Calculated properties

Sr2CaP4 (space group Fdd2) by DFT (r2SCAN) => volume 24.9 Å^3/atom
CaGeSe2 (space group Pm) by r2SCAN+rVV10 => ρ 4.49 g/cm³, E_hull (compound itself excluded from the hull) 37 meV atom⁻¹, E_coh 4.17 eV per atom
LiCaAsO4 (space group Cmcm) by DFT (r2SCAN) => net magnetization 0.00 μB/atom
Cu3MgFe2O8 (space group R-3m) by r2SCAN+U => net magnetization 0.36 μB/atom
NbF4 (space group I4/mmm) by DFT (r2SCAN) => ρ 4.12 g/cm³, E_hull (compound itself excluded from the hull) 21 meV atom⁻¹, E_coh 5.22 eV per atom [experimental value: density 4.01 g/cm³ (powder, directly observed density)]
Sc2RuAu (space group Fm-3m) by r2SCAN+rVV10 => volume 17.5 Å^3/atom
GdDyC4 (space group Cmmm) by DFT (r2SCAN) => equilibrium crystal shape (ECS) elongation 1.4, flatness of the equilibrium crystal habit 1.01, average surface energy of the equilibrium crystal shape 0.86 J m⁻², energy of formation of a 5 nm nanocrystal -0.225 eV per atom, Wulff shape sphericity Ψ 0.80
Nb5Be2Sb (space group I4/mcm), (001) face by DFT (r2SCAN) (remark: on the Nb side of (001), with the saddle 0.78 eV below the gas) => r²SCAN barrier height Eb for dissociative chemisorption of gaseous H2O 0.00 eV
Li7Mo12S16 (space group P1) by DFT (r2SCAN) => calculated band gap Eg 0.00 eV
Hf5Re4In (space group P4/mmm) by DFT (r2SCAN) => ρ 15.90 g/cm³, E_hull (compound itself excluded from the hull) 12 meV atom⁻¹, E_coh 6.81 eV per atom, total DOS at the Fermi energy 0.54 per eV per atom
LiGeBO4 (space group I-4) by derived from HSE06, and from the study of self-trapping (r2SCAN, with the carrier's self-interaction removed), with any spin-orbit correction => calculated separation of the self-trapped hole level from the CBM (any SOC correction included in the gap) 4.29 eV
CuCd4Se5 (space group I-4m2) by r2SCAN+rVV10 => G 13 GPa, Young modulus 37 GPa
Pd2Cu (space group I4/mmm) by DFT (r2SCAN) => volume 13.8 Å^3/atom
SrAg (space group Pnma) by r2SCAN+rVV10 => bulk modulus B 32 GPa
PaZrTc2 (space group Fm-3m) by DFT (r2SCAN) => volume 18.9 Å^3/atom
Ba2InSbSe5 (space group Cmc21) by r2SCANh => volume 30.5 Å^3/atom [experimental value: volume 29.56 Å³/atom (153 K, diffraction)]
Cu2HgGeTe2Se2 (space group C2) by r2SCAN+rVV10 => equilibrium crystal shape (ECS) elongation 1, flatness of the equilibrium crystal habit 1.09, largest {hkl} Wulff area fraction 17 %, average surface energy of the equilibrium crystal shape 0.487 J m⁻², energy of formation of a 5 nm nanocrystal -0.099 eV per atom, Wulff shape sphericity Ψ 0.96
C4O2N10 (space group P21/c) by the study of doping limits (r2SCAN+rVV10, against HSE06's band edges) => n-type pinning energy below the CBM 1.61 eV
RbNd2CuS4 (space group Cmcm) by r2SCAN+rVV10, without spin-orbit coupling, averaged at 300 K, over all directions => average hole effective mass 1.59 mₑ
SrV8O18 (space group P2/c) by r2SCAN+U => formation energy from the elements -2.47 eV per atom
Ag2Au8In (space group C2/m), (100) face by BEEF-vdW, on RPBE's structures => adsorption energy ΔE_ads of COOH calculated with the BEEF-vdW functional -0.25 eV
HfMo2 (space group P63/mmc), (11-20) face by DFT (r2SCAN) => specific surface energy 2.90 J m⁻²
LaNb7O12 (space group P21/c), Li interstitial by a hydrogen-like model (on r2SCAN's band mass) (remark: a hydrogen-like estimate) => EC − ED 0.04 eV, deepest defect level measured from the nearest band edge 0.04 eV
Ba24CrHf5O36 (space group P-1) by r2SCANh => formation energy from the elements -3.05 eV per atom
Ni7Pd (space group Fm-3m), (110) surface by DFT (r2SCAN) => WF 4.52 eV
Y3Te4 (space group Pbam) by r2SCAN+rVV10 => ρ 5.51 g/cm³, E_hull (compound itself excluded from the hull) 25 meV atom⁻¹, E_coh 4.95 eV per atom, total DOS at the Fermi energy 0.26 per eV per atom
Ta2NiP (space group P21/m), (10-1) face, treated as non-magnetic by DFT (r2SCAN) => WF 4.58 eV
Pd5Se4 (space group P21/c) by a learned potential, on slabs that it relaxed and DFT didn't => average surface energy of the equilibrium crystal shape from slabs relaxed with a machine-learned potential rather than DFT 1.03 J m⁻², surface area share of the dominant form in the equilibrium morphology (slabs relaxed by ML potential, not DFT) 17 %, flatness of the equilibrium crystal shape from slabs relaxed with a machine-learning potential rather than DFT 1.254, equilibrium morphology elongation (slabs optimised with an ML potential, not with DFT) 1.12, Wulff particle sphericity Ψ (surface slabs relaxed by a machine-learning force field, not DFT) 0.95
SrTi(PO4)2 (space group C2/c) by r2SCAN+rVV10 => volume 12.8 Å^3/atom [experimental value: volume 12.90 Å³/atom (293 K, diffraction)]
SrCu2O2 (space group I41/amd) by hybrid DFT (HSE06) => calculated Eg (direct) 3.18 eV, calculated SOC-corrected band gap 3.13 eV [experimental value: band gap 3.3 eV (tetragonal, direct)]
Cd2ZnSe3 (space group Imm2), (100) face by DFT (r2SCAN) => specific surface energy 0.37 J m⁻²
Hf2CP (space group P63/mmc), (10-10) face, slab: large by DFT (r2SCAN) => meta-GGA (r2SCAN) adsorption energy for *H -0.143 eV